Calculated properties

crystal  space group  method  atomic volume [Å3/atom]  lab value
rhombohedral nickel orthotellurate  R3, No. 146  r2SCAN+U  10.4  volume 10.34 Å³/atom (diffraction)
rhombohedral PrTh  R-3m, No. 166  r²SCAN  34.2  -